Computed values

DFT (PBEsol) gives the (010) facet of GeO$_6$Te$_2$ in P2$_1$/c (6.9-Å-thick slab) a VBM depth below vacuum of 6.66 eV. r2SCAN meta-GGA predicts that a neutral cadmium monovacancy (V$_\text{Cd}$) in spinel CdIn$_2$O$_4$ in Fd$\bar{3}$m (28-atom supercell) has a total spin moment m$_s$ of the cell of 2 Bohr magnetons and a largest local magnetic moment (spin contribution) of 0.427 Bohr magnetons. r2SCAN meta-GGA predicts that a neutral germanium monovacancy (V$_\text{Ge}$) in argutite (GeO$_2$) (Ge-rich limit, 48-atom supercell) has a ΔE$_f$ of 12.76 eV. DFT (PBEsol) predicts that GeO$_{12}$Si$_3$Zr$_2$ in P2 has an ε$_s$ of 6.3. PW91 predicts that the (010) facet of CrHTi in Amm2 (4.8-Å-thick slab) (remark: doubtful: it includes the strain energy of another functional's geometry) has a surface energy γ of 2.09 J m-2. DFT (PBE) predicts that IrPtGe2 in Pmc21 has a calculated bandgap energy of 0.00 eV. PBE+D3(BJ) gives the (100) surface of Si2CGe in Pmn21 (8.5 Å film) an EA of 4.43 eV. DFT (PBE) gives a lead dopant on a zinc site (Pb$_\text{Zn}$) in B32 LiZn (1 in every 16 substituted) an average DOS within approximately ±0.4 eV of the Fermi level of 0.300 states/eV per atom. DFT (PBEsol) predicts that the (10$\bar{1}$0) facet of wurtzite SeZn (13.8-Å-thick slab) has a VBM depth below vacuum of 5.65 eV. Measurements on SeZn (phase not stated) find an ionisation energy of 6.82 eV (photothreshold). PET-MAD-S 1.6 (machine-learned potential) gives a neutral nitrogen monovacancy (V$_\text{N}$) in WC-type NNb in P$\bar{6}$m2 (N-rich limit, 36-atom supercell) a ΔE$_f$ of 3.47 eV. DFT-LDA predicts that a molybdenum dopant on a palladium site (Mo$_\text{Pd}$) in CdI2-type PdTe$_2$ (25% Mo-doped, under -1% (0001) epitaxial strain) has an average DOS within approximately ±0.4 eV of the Fermi level of 0.596 states/eV per atom. HSE06 hybrid DFT predicts that neutral selenium on the platinum site (Se$_\text{Pt}$) in a sheet of PtSe$_2$ (36-atom supercell) has a calculated largest E$_g$ near the Fermi energy of 1.518 eV and a calculated energy of the lowest unoccupied state relative to the highest occupied state of 1.518 eV. PBE+D3(BJ) predicts that a free-standing 2D crystal of Ni$_2$STe in R3m (number of layers: 1) has an average DOS within approximately ±0.2 eV of the Fermi level of 0.644 states/eV per atom. PBEsol+D3 predicts that the (110) facet of 3C-AlN (4.7-Å-thick slab) has a calculated bandgap energy of 1.57 eV. Experimentally, bulk AlN (zinc blende, F-43m) has a band gap of 5.34 eV (indirect). PBE+D3(BJ) gives a free-standing 2D crystal of GaInSeTe in R3m (number of layers: 1) a mean NN distance of 2.648 angstrom, a vertical height h between the lowest and highest atoms of 5.203 angstrom and an a-axis lattice constant of 4.054 angstrom. HSE06@PBE predicts that Al$_2$GaN$_3$ in Imm2 has a calculated bandgap energy of 4.58 eV. When Al2GaN3 (alloy, P63mc) is measured, the band gap is 4.87 eV (film, optical transmittance and reflectance).